When TiSSe (P63mc) (on the lattice of SnSSe) is calculated with r²SCAN+rVV10, the calculated Eg (direct) is 0.524 eV.

We ran DD-r²SCANH on monoclinic CdZn2S3 (Cc, #9) and found that its calculated Eg (direct) is 3.358 eV.

We ran PBE0 on BaMgBiF (P4/nmm) (+2% biaxial strain in the (001) plane) and found that its calculated Eg (direct) is 2.213 eV. Experimentally, unstrained BaMgBiF (LaOAgS-type (1111) tetragonal, P4/nmm) has a band gap of 0.9 eV (powder, diffuse reflectance).

We ran vdW-DF2 on CaLa2TiO6 (C2/m) and found that its calculated Eg (direct) is 3.359 eV.

We ran TPSSh on monoclinic AgAu2TeSe3Cl (Cm, #8) and found that its calculated Eg (direct) is 1.472 eV.

We ran HISS on AgNCO (P21/m) (+1% biaxial strain in the (001) plane) and found that its calculated Eg (direct) is 5.319 eV.

We ran r²SCAN+D4 on monoclinic Cs3KLi2P2 (Pm, #6) (+3.38% shear strain between [001] and [010]) and found that its calculated Eg (direct) is 1.460 eV.

We ran B3PW91 on tetragonal SrCu2O2 (I41/amd, #141) and found that its calculated Eg (direct) is 3.539 eV. Experimentally, SrCu2O2 (I41/amd) has a band gap of 3.3 eV.

We ran HSE06 on rhombohedral BiTlF6 (R-3, #148) (+2.4% biaxial strain in the (10-10) plane, other dimensions held) and found that its calculated Eg (direct) is 4.246 eV.

We ran LDA on cubic Ca2AlAsO6 (Fm-3m, #225) and found that its calculated Eg (direct) is 1.830 eV.

We ran PBEsol on monoclinic Sc2O3 (C2/m, #12) and found that its calculated Eg (direct) is 3.936 eV. In experiments on Sc2O3 (bixbyite, Ia-3), the band gap is 6.3 eV.

When hexagonal CuF3 (P6322, #182) (-3% biaxial strain in the (10-10) plane, other dimensions held) is calculated with sX-LDA, the calculated Eg (direct) is 0.531 eV.

When monoclinic ordered Bi2S2.5Te0.5 (C2/m, #12) is calculated with HSE03, the calculated Eg (direct) is 1.055 eV.

When SnZrF6 (Fm-3m) is calculated with GLLB-SC, the calculated Eg (direct) is 7.034 eV.

We ran DD-PBE0 on tetragonal ordered Sn0.75Ge0.25O2 (P-4m2, #115) and found that its calculated Eg (direct) is 4.325 eV.

We ran MN15-L on rhombohedral Al4BP5 (R3m, #160) (on the lattice of Al4BAs5) and found that its calculated Eg (direct) is 1.548 eV.

When SrCa2O3 (Immm) is calculated with DD-r²SCANH, the calculated Eg (direct) is 5.452 eV.

When trigonal InGa4BP6 (P3m1, #156) is calculated with PBEsol, the calculated Eg (direct) is 0.172 eV.

When LiVSe3 (Cm) is calculated with PBEsol+U, the calculated Eg (direct) is 1.155 eV.

We ran r²SCANh on tetragonal ordered Sn0.5Ge0.5O2 (I-4m2, #119) (-2.4% biaxial strain in the (001) plane, other dimensions held) and found that its calculated Eg (direct) is 4.063 eV.

We ran PBEsol+D3 on trigonal InAlPAs (P3m1, #156) (at 1 GPa) and found that its calculated Eg (direct) is 1.177 eV.

We ran RS-DDH on tetragonal SrTiN2 (P4/nmm, #129) and found that its calculated Eg (direct) is 1.629 eV. In experiments on SrTiN2 (P4/nmm), the band gap is 1.63 eV (polycrystal, optical absorption edge).

When rhombohedral BaB2PbO6 (R-3, #148) (+3% biaxial strain in the (10-10) plane, other dimensions held) is calculated with HSE06, the calculated Eg (direct) is 3.671 eV.

We ran PBE0 on monoclinic MgPb3Sn2Te6 (C2/m, #12) (at 4 GPa) (remark: doubtful: the k-mesh, or the interpolation on it, may be too coarse) and found that its calculated Eg (direct) is 1.235 eV.

When tetragonal ordered MgS0.5Te0.5 (I-42d, #122) is calculated with HSE06, the calculated Eg (direct) is 3.352 eV.

We ran DSH on Zn2CdSe2Te (Cmc21) and found that its calculated Eg (direct) is 2.424 eV.

When half-Heusler HfPtGe (F-43m) (+2.4% biaxial strain in the (111) plane, other dimensions held) is calculated with GLLB-SC, the calculated Eg (direct) is 0.984 eV.

We ran r2SCAN on tetragonal ZnHfN2 (I-42d, #122) (+1.6% biaxial strain in the (001) plane) and found that its calculated Eg (direct) is 3.176 eV.

When Cd2YPO6 (R-3) is calculated with HSE06, the calculated Eg (direct) is 3.616 eV.

When CsAg2F3 (Immm) is calculated with r2SCAN, the calculated Eg (direct) is 1.831 eV.

When rutile SnO2 (P42/mnm, #136) is calculated with ωB97X, the calculated Eg (direct) is 7.823 eV. Experiment gives SnO2 (P42/mnm) a band gap of 3.62 eV (rutile, 298 K).

When NaBeAs (P-6m2) (on the lattice of NaBeP) is calculated with ωB97X, the calculated Eg (direct) is 6.255 eV.